First-principles data

Ni2RuSi8Ti [P2/m]; r²SCAN; volume 14.2 Å³/atom
HfSe8TiZr2 [R3m], at 4 GPa; SCAN (remark: doubtful: the average over energy may be far from the value at the Fermi level itself, and can even change the other way); density of states within about 0.4 eV of the Fermi level 0.346 states/eV per atom
HfNb5Si6Ti4 [Amm2]; r²SCAN; density of states within about 0.4 eV of the Fermi level 0.675 states/eV per atom
SnSi5C6 [R3], -2.25% uniaxial strain along [1-100]; PBEsol0; calculated smallest direct gap 3.959 eV
delafossite CuInO2; LDA; volume 13.2 Å³/atom [lab value: volume 13.60 Å³/atom (diffraction)]
Al5Ta [P-3m1]; GGA-PBEsol; calculated band gap 0.00 eV
Sr2ZrTiO6 [Amm2], at 2 GPa; GGA-PBEsol; lattice constant a 7.915 Å; lattice constant b 5.705 Å; lattice constant c 5.757 Å; density 5.243 g/cm³; mean distance to the nearest neighbour 2.060 Å; shortest distance from Zr to its first shell of neighbours 1.997 Å
Al2GaN3 [P3m1], (0001) plane strained biaxially by +2%; CHGNet 0.3.0 (machine-learned potential); energy relative to the unstrained cell 9.134 meV/atom; mean in-plane stress, positive in tension 6.174 GPa
NbO6Sr2Zr [P4/mmm]; MACE-MPA-0 (machine-learned potential) (remark: without LO-TO splitting); highest zone-center phonon 653 cm-1
hexagonal WO3 [P6/mmm], at 10 GPa; GGA-PBEsol; lattice constant a 7.244 Å; lattice constant c 3.745 Å; density 6.786 g/cm³; mean distance to the nearest neighbour 1.874 Å; shortest distance from O to its first shell of neighbours 1.872 Å; longest distance from O to its first shell of neighbours 1.875 Å [lab value: WO3 (P21/c) at ambient pressure: density 7.27 g/cm³; WO3 (P6/mmm) at ambient pressure: a = 7.298, c = 3.899 Å (powder, diffraction)]
CrMoO6 [Pm]; r²SCAN (remark: doubtful); electron effective mass 1.45 m_e
As4Cu3Mg3 [P-43m]; revTPSS; density of states within about 0.2 eV of the Fermi level 0.486 states/eV per atom
GaN3Sc2 [P-3m1], (0001) plane strained biaxially by -0.5%; GGA-PBEsol; lowest optical phonon at the zone centre (negative if imaginary) 121.7 cm⁻¹; mean electronic relative permittivity 9.715; long-wavelength refractive index (mean over directions) 3.117
WTi3Si4 [Pmm2]; r²SCAN; lattice constant a 3.003 Å; lattice constant b 8.127 Å; lattice constant c 4.835 Å; density 6.188 g/cm³; mean distance to the nearest neighbour 2.616 Å; shortest distance from Si to its first shell of neighbours 2.592 Å
HfZr2GeO8 [Amm2]; SCAN; calculated band gap 2.96 eV
O8SiTiZr2 [Cmmm], uniaxially strained by -3% along [100]; GGA-PBEsol; hole mass (harmonic mean over directions) 1.892 m_e
NW [P63/mmc]; GGA-PBEsol; density of states within about 0.2 eV of the Fermi level 0.388 states/eV per atom; mean Fermi velocity 8.226 10⁵ m/s
Ba2O9SrTi3 [Cmmm], at 16 GPa; GGA-PBE; calculated smallest direct gap 2.016 eV
Li2NbO6Os [R3]; SevenNet-0 (machine-learned potential); formation energy -1.92 eV/atom
CoNi2Pd [F-43m]; revPBE; magnetic moment 0.87 μB/atom
O3PbSn [P4mm], fixed PbTiO3 cell; rVV10; mean distance to the nearest neighbour 2.107 Å; mean distance from the Sn site to its first shell of neighbours 1.988 Å
RbYCdN2 [P222], -1.2% biaxial strain in the (100) plane; GGA-PBEsol; electron effective mass 0.31 m_e
AsCs2SeY [P-6m2], (0001) plane strained biaxially by +2%; LDA (remark: doubtful: the gap is so narrow that the bands may be crossed or inverted); calculated band gap 0.08 eV
Al2N4SnZn [Pm]; GGA-PBEsol; hole mass (harmonic mean over directions) 0.493 m_e